Simulation summary

Calculations on monoclinic SnGe3Si2N8 (Pm, No. 6) (uniaxial [100] strain of +2.4%) with DFT-PBEsol yield a volume of 12 Å³/atom. With MACE-MPA-0 (machine-learned potential), we obtain for rhombohedral ZnSnN2 (zinc tin nitride) (R3m, No. 160) a volume of 14 Å³/atom. Experimentally, Nb2O5 (C2/c) has a volume of 11.91 Å³/atom (diffraction). With DFT (LDA), we obtain for tetragonal Nb2O5 (niobium pentoxide) (I4/mmm, No. 139) a volume of 18 Å³/atom. Calculations on rhombohedral Al2GaScO6 (R3, No. 146) (R3 ordering, 100% unlike pairs) with SevenNet-l3i5 (machine-learned potential) yield a volume of 10 Å³/atom. Calculations on cubic AlTi3Cu4 (Im-3m, No. 229) with MACE-MPA-0 (machine-learned potential) yield a volume of 14 Å³/atom. With DFT-PBEsol, we obtain for hexagonal Mo2WN3 (P-6m2, No. 187) (uniaxial [0001] strain of -3%) a volume of 10 Å³/atom. Calculations on monoclinic Al3Ga3InSb7 (Cm, No. 8) with DFT-PBEsol yield a volume of 30 Å³/atom. In the lab, AlAg (R-3m) shows a volume of 17.18 Å³/atom (diffraction). Calculations on orthorhombic AlAg (Cmmm, No. 65) with PET-MAD-S 1.6 (machine-learned potential) yield a volume of 17 Å³/atom. Calculations on rhombohedral Ti3Hf2N5 (R-3m, No. 166) (uniaxial [0001] strain of +1%) with DFT-PBEsol yield a volume of 10 Å³/atom. With GFN1-xTB (tight binding), we obtain for trigonal Ga6P5As (P3m1, No. 156) a volume of 23 Å³/atom. As measured, VTaO5 (Pnma) at ambient pressure has a volume of 16.19 Å³/atom (diffraction). With PET-OMat-S (machine-learned potential), we obtain for monoclinic VTaO5 (Pm, No. 6) (at 4.5 GPa) a volume of 12 Å³/atom. With DFT-PBEsol, we obtain for hexagonal CuLi4AsF3 (P6/mmm, No. 191) (uniaxial [0001] strain of +0.75%) a volume of 13 Å³/atom.